Simulation summary

With PET-OMAD-S+D3(BJ) (machine-learned potential), we obtain for ordered In$_{0.5}$Ga$_{0.5}$P (Pmn2$_{1}$) a volume of 22 Å³/atom. With PET-MAD-S 1.6 (machine-learned potential), we obtain for TiSi2O6 (C2) a volume of 14 Å³/atom. Calculations on Ba$_{2}$Co$_{2}$CrF$_{12}$ (P-1) with PBE+U yield a volume of 14 Å³/atom. Calculations on Mg$_{6}$WSO$_{12}$ (R-3) with PBEsol yield an electron effective mass of 3.20 m_e. Calculations on cubic BaTiO3 (Pm-3m) (-2.4% uniaxial strain along [111]) with PET-OMAD-S (machine-learned potential) yield a volume of 12 Å³/atom. In experiments on unstrained BaTiO3 (Pm-3m), the volume is 12.89 Å³/atom (diffraction). Calculations on MoReS$_{2}$Se$_{2}$ (P3m1) (at a pressure of 3 GPa) with PBE yield a density of states within about 0.2 eV of the Fermi level of 0.425 states/eV per atom. Calculations on InGa3As4 (Amm2) (+3% biaxial strain in the (001) plane) with B3PW91 yield a calculated band gap of 0.7 eV. Measurements on In0.25Ga0.75As (alloy, F-43m) find a band gap of 1.18 eV (film, strained on GaAs, optical measurement). Calculations on Ru$_{3}$Fe$_{3}$S$_{8}$ (R-3m) with MACE-MPA-0 (machine-learned potential) yield a formation energy of -0.3 eV/atom. With r2SCAN+SOC, we obtain for NbW3S8 (Cmcm) (remark: doubtful) a density of states within about 0.4 eV of the Fermi level of 0.231 states/eV per atom. Calculations on a two-dimensional structure of AlPSe$_{2}$Te$_{2}$ with HSEsol yield a calculated band gap of 0.0 eV. Calculations on La$_{3}$Si$_{2}$N$_{3}$O$_{4}$ (Immm) with revTPSS yield a calculated smallest direct gap of 1.397 eV. Calculations on anatase-type SnO2 (I41/amd) with r2SCAN yield an energy relative to the P63/mmc structure of -466.7 meV/atom. Calculations on Pd$_{2}$Pt$_{3}$ (I4/mmm) with SevenNet-0 (machine-learned potential) yield a formation energy of 0.0 eV/atom. Calculations on 2H-carborundum (P6$_{3}$mc) (strained +1.12% in shear between [0001] and [1-100]) with PET-OMAD-S (machine-learned potential) yield an energy relative to the unstrained cell of 0.666 meV/atom and a shear stress of 1.792 GPa. With PBEsol, we obtain for Hf$_{3}$Zr$_{3}$N$_{4}$O$_{6}$ (Cm) (strained +2.25% in shear between [001] and [100]) a calculated band gap of 2.7 eV. With PET-OMAD-S (machine-learned potential), we obtain for a sheet of TiS2 a mean in-plane Young's modulus of the sheet of 69.50 N/m. Calculations on Ba$_{2}$ZrPbO$_{6}$ (Fm-3m) with PBEsol (remark: doubtful) yield a hole mass (harmonic mean over directions) of 1.242 m_e. Calculations on zinc-blende ZnS (biaxial ε$_{∥}$ = -1%, (111) plane) with Stillinger-Weber (force field) yield a volume of 20 Å³/atom. When unstrained ZnS (F-43m) is measured, the volume is 19.84 Å³/atom (diffraction). Calculations on fct iron platinum with PBEsol yield a magnetic moment of 1.6 μB/atom. When it is measured, the net moment is 1.7 μB/atom. With LDA, we obtain for Al$_{3}$Ta$_{3}$N$_{8}$ (P-6) a density of 6.444 g/cm³, a mean distance to the nearest neighbour of 1.857 Å, a lattice constant a of 8.216 Å, a lattice constant c of 3.244 Å and a mean distance from the Ta site to its 4 nearest neighbours of 1.919 Å. With PET-OMat-S+D3(BJ) (machine-learned potential), we obtain for Al$_{3}$PAs$_{2}$ (P3m1) a volume of 22 Å³/atom. With vdW-DF-cx, we obtain for TiSiO4 (Cmmm) (-1.5% biaxial strain in the (001) plane) an energy relative to the unstrained cell of 5.899 meV/atom and a mean in-plane stress, positive in tension of -7.110 GPa. With LDA (VWN), we obtain for NbVCSi (P4/mmm) (in the unit cell of NbTaCSi) a density of states within about 0.2 eV of the Fermi level of 0.728 states/eV per atom and a mean Fermi velocity of 3.953 10⁵ m/s. Calculations on ordered W$_{0.25}$Mo$_{0.75}$S$_{2}$ (P-6m2) (uniaxial [11-20] strain of +0.75%) with r2SCAN yield a calculated band gap of 0.9 eV. With PBE, we obtain for ZrTaC$_{2}$ (P4/mmm) a density of states within about 0.2 eV of the Fermi level of 0.287 states/eV per atom and a mean Fermi velocity of 7.406 10⁵ m/s. Calculations on MgPbZrHfO$_{6}$ (I-4) with MACE-MPA-0+D3(BJ) (machine-learned potential) yield a lowest optical phonon at the zone centre (negative if imaginary) of -187.2 cm⁻¹. With PBEsol, we obtain for ordered Ta$_{0.5}$Nb$_{0.5}$Ga$_{3}$ (P4/mmm) (biaxial ε$_{∥}$ = +1.5%, (001) plane) a density of states within about 0.2 eV of the Fermi level of 0.166 states/eV per atom, an energy relative to the unstrained cell of 6.847 meV/atom and a mean in-plane stress, positive in tension of 4.657 GPa. With PBE, we obtain for SrTi$_{2}$ZrO$_{6}$ (P4/mmm) (at a pressure of 8 GPa) (remark: doubtful) a magnetic moment of 0.0 μB/atom. With PET-MAD-S 1.6+D3(BJ) (machine-learned potential), we obtain for B3 zinc monoxide (uniaxial [111] strain of -0.8%) (remark: without LO-TO splitting) a highest zone-center phonon of 400 cm-1. Measurements on ZnO (P63mc) find a highest zone-centre phonon of 552 cm⁻¹ (the silent B1 mode, at 10 K, by inelastic neutron scattering, on a single crystal). With PET-OMAD-S (machine-learned potential), we obtain for AgCuSn (I4/mmm) a formation energy of 0.0 eV/atom. With rev-vdW-DF2, we obtain for MoNbS$_{4}$ (P-6m2) (biaxial ε$_{∥}$ = +2.4%, (0001) plane) (remark: without LO-TO splitting) a highest zone-center phonon of 418 cm-1. Calculations on WMoO6 (P4mm) (-0.75% biaxial strain in the (001) plane) with PBE yield an energy relative to the unstrained cell of 1.982 meV/atom and a mean in-plane stress, positive in tension of -2.764 GPa.